Simulation summary

At the r²SCAN level, Sr2CaIr in Pnma shows a density of electronic states g(E) within roughly 0.4 eV on either side of the Fermi level of 0.519 states/eV per atom. At the GGA-PBEsol level, Mo2GaC MAX phase in P63/mmc shows a density of electronic states g(E) within roughly 0.2 eV on either side of the Fermi level of 0.558 states/eV per atom. At the HSE level, Ga2PAs in P21/m shows a cell parameter a of 6.822 Å, a b-axis length of 3.934 Å, a c lattice constant of 6.910 Å, a calculated density of 4.653 g cm⁻³, a nearest-neighbor distance averaged over all atoms of 2.355 Å and a mean nearest-neighbour (NN) distance of gallium for a coordination number of 4 of 2.443 Å. According to r²SCAN+rVV10, a neutral Al vacancy (site 4 of 9) in Pt5NiAl9 in P3m1 (45-atom cell) (remark: doubtful) has a density of electronic states g(E) within roughly 0.4 eV on either side of the Fermi level of 0.229 states/eV per atom. At the BEEF-vdW level, the N_i^{×} defect in tetragonal In4NAs3 in P-4m2, tetragonal (32-atom supercell, elemental reference states) (remark: doubtful: it includes the strain energy of another functional's geometry) shows a defect formation enthalpy ΔHf of 1.2 eV. According to DFT-LDA, the orthorhombic SrCaZnAs2(110) surface in Cmc2_1, orthorhombic (d_slab = 8.2 Å) (remark: doubtful: it includes the strain energy of another functional's geometry) has a surface energy γ of 1.0 J/m². At the DFT-LDA level, the (010) surface of SrPd2Sb in Pnma (10.6 Å film) (remark: doubtful: it includes the strain energy of another functional's geometry) shows a surface energy γ of 1.3 J/m². According to PET-MAD-S 1.6 (machine-learned potential), the Se_i^{×} defect in monoclinic AgCuIn2Se2Te2 in C2, monoclinic (32-atom supercell, elemental reference states) has a defect formation enthalpy ΔHf of 1.2 eV. According to HSE, P substituting for Si in Ge5Si in C2/m (1 in 6) has a computed largest Eg near the Fermi energy of 0.730 eV and a computed occupied-unoccupied gap of 0.000 eV. At the r²SCAN level, a neutral Li interstitial in tetragonal YOCl in P4/nmm (24-atom cell) shows a total spin magnetic moment of the cell of 1 Bohr magnetons and a maximum local spin moment of 0.107 Bohr magnetons. According to HSE, hexagonal CaPd3Au2 in P6/mmm, hexagonal has a density of electronic states g(E) within roughly 0.4 eV on either side of the Fermi level of 0.340 states/eV per atom. When undoped HfSiO4 (amorphous) is measured, the band gap is 6.0 eV. At the HSE level, a vanadium atom occupying a Hf lattice site in zircon-type HfSiO4 (x_V = 25%) shows a computed largest Eg near the Fermi energy of 3.194 eV, a computed occupied-unoccupied gap of 3.194 eV, a total spin magnetic moment of the cell of 1 Bohr magnetons and a maximum local spin moment of 0.978 Bohr magnetons. At the HSE level, the hexagonal LiCo6Ge6(10-11) surface in P6/mmm, hexagonal (d_slab = 3.7 Å) (remark: doubtful: it includes the strain energy of another functional's geometry) shows a surface energy γ of 1.7 J/m². At the r²SCAN+D4 level, an ultrathin sheet of orthorhombic SiSe in Cmc2_1, orthorhombic (number of layers: 3) shows a conduction band minimum below the vacuum level of 4.2 eV. According to r²SCAN+rVV10, the orthorhombic Ca3Al2Si2(010) surface in Immm, orthorhombic (d_slab = 4.5 Å) has a density of electronic states g(E) within roughly 0.2 eV on either side of the Fermi level of 0.831 states/eV per atom. According to HSE, the triclinic CuZn2P2O8(001) surface in P-1, triclinic (d_slab = 18.4 Å) has a total magnetic moment per atom of 0.1 μ_B/atom. According to GGA-PBEsol, the hexagonal SrCaGe(10-10) surface in P-62m, hexagonal (d_slab = 20.8 Å) has a surface energy γ of 0.7 J/m². At the r²SCAN level, rhombohedral ordered Sc0.4In0.4Ga0.2N in R-3m, rhombohedral shows a cell parameter a of 3.208 Å and a c lattice constant of 38.61 Å. According to rVV10, an ultrathin sheet of monoclinic TaSnPt2Se8 in Pm, monoclinic (1-layer slab) has an E_form of -0.3 eV atom⁻¹. Experimentally, bulk AgCl (Fm-3m) has a band gap of 3.0 eV. At the HISS level, the rhombohedral AgCl(11-20) surface in R3m, rhombohedral (d_slab = 8.4 Å) shows a computed Eg of 3.7 eV. According to HSE, the orthorhombic Ti6RuCu5(010) surface in Cmm2, orthorhombic (d_slab = 6.5 Å) (remark: doubtful: it includes the strain energy of another functional's geometry) has a surface energy γ of 1.8 J/m². At the r²SCAN level, a neutral Sc-on-Ge antisite in Sc4GeS2 in P21/m (28-atom cell) shows an average outward relaxation of the first-neighbor shell around the defect of 0.187 Å and a maximum host-atom displacement of 0.395 Å. According to r²SCAN, Si substituting for P in a sheet of GeP (1 in 24) has a cell parameter a of 3.646 Å, a separation of the outermost nuclei along the surface normal of 4.540 Å, an avg. dopant–NN distance (3 neighbors) of 2.352 Å and a change in the in-plane area per atom of 0.803 %. At the HSE level, orthorhombic BaCaCdAsBi in Cmc2_1, orthorhombic shows a computed Eg of 0.8 eV. According to r²SCAN, a sheet of Hf2TiSe6 has a cell parameter a of 6.427 Å and a separation of the outermost nuclei along the surface normal of 3.076 Å. According to rev-vdW-DF2, TiSe2S in P21/m has a volume per atom of 20 Å^3/atom. According to AM05, the trigonal LaLuO3(11-20) surface in P3m1, trigonal (d_slab = 5.6 Å) has a conduction band minimum below the vacuum level of 0.7 eV. According to optB88-vdW, the orthorhombic Fe3Ir(100) surface in Pmmn, orthorhombic (d_slab = 4.0 Å) has a density of electronic states g(E) within roughly 0.2 eV on either side of the Fermi level of 1.717 states/eV per atom, a DOS spin polarization near EF of -13.87 % and a maximum local spin moment of 2.539 Bohr magnetons. According to r²SCAN, the hexagonal Mg3Rh2NiIn3(10-10) surface in P-62m, hexagonal (d_slab = 19.6 Å) has a nearest-neighbor distance averaged over all atoms of 2.693 Å, a slab thickness between the outermost nuclei of 18.18 Å and a closest atom–atom distance of 2.623 Å. At the r²SCAN level, orthorhombic Sr2HfTe4 in Pbam, orthorhombic shows an E_form of -1.5 eV atom⁻¹. At the r²SCAN level, HfScAs in Pmm2 (remark: doubtful) shows an enthalpy of mixing ΔH_mix from the P4/nmm end members Sc2As and Hf2As of 49.23 meV/atom. According to r²SCAN, the Cs_K defect in tetragonal KFeFCl2 in P4/mmm, tetragonal (substituted fraction x = 1/6) has a cell parameter a of 5.084 Å, a c lattice constant of 3.951 Å, an avg. dopant–NN distance (22 neighbors) of 3.717 Å and a volumetric strain based on volume per atom of 1.692 %.